crystal  space group  system  experiment  method  result
K2PbSn2Se4  C2/m  Ge_Sn, 1-in-12 replacement  -  DFT-PBEsol  theoretical widest DOS gap near the Fermi level E_F 0.600 eV; theoretical highest occupied to lowest unoccupied eigenvalue gap 0.600 eV
1T-titanium disulfide  P-3m1  -  band gap = 0.17 eV (1T)  HISS  theoretical widest DOS gap near the Fermi level E_F 0.953 eV; theoretical highest occupied to lowest unoccupied eigenvalue gap 0.953 eV
ordered SrZr0.5Ti0.5O3  I4/m  neutral Ti_Sr, calculated in a cell of 30 atoms  -  DFT-r2SCAN  theoretical widest DOS gap near the Fermi level E_F 2.636 eV; theoretical highest occupied to lowest unoccupied eigenvalue gap 0.000 eV
4H-tin disulfide  -  Te_Sn, 1-in-18 replacement  undoped SnS2 (4-layer polytype, P63mc): band gap = 2.22 eV (optical absorption)  HSE06+D3(BJ)  theoretical widest DOS gap near the Fermi level E_F 1.469 eV; theoretical highest occupied to lowest unoccupied eigenvalue gap 1.469 eV
In3PAs2  Pm  Ga_In (site 4 of 6), 1-in-12 replacement  undoped In3PAs2 (alloy, F-43m): band gap = 0.7 eV (0 K, transmission edge and photoluminescence)  r2SCAN0  theoretical widest DOS gap near the Fermi level E_F 1.664 eV; theoretical highest occupied to lowest unoccupied eigenvalue gap 1.664 eV
BaCuAsS4  I-4  Se_S, Se doping level: 3.12%  -  r2SCAN+D3(BJ)-ATM  theoretical widest DOS gap near the Fermi level E_F 1.284 eV; theoretical highest occupied to lowest unoccupied eigenvalue gap 1.284 eV
gallium(II) sulfide (GaS)  R-3m  Ni_Ga, 1-in-14 replacement  GaS (3-layer polytype, R-3m): band gap = 2.55 eV (film, room-temperature photoluminescence)  rVV10  theoretical widest DOS gap near the Fermi level E_F 0.456 eV; theoretical highest occupied to lowest unoccupied eigenvalue gap 0.000 eV
Mg2TeO5  C2/c  neutral Te vacancy, 48-atom cell  -  DFT-HSE06  theoretical widest DOS gap near the Fermi level E_F 2.051 eV; theoretical highest occupied to lowest unoccupied eigenvalue gap 2.051 eV; net μ_spin per cell 6 μ_B; largest local spin magnetic moment μ_spin 1.163 μ_B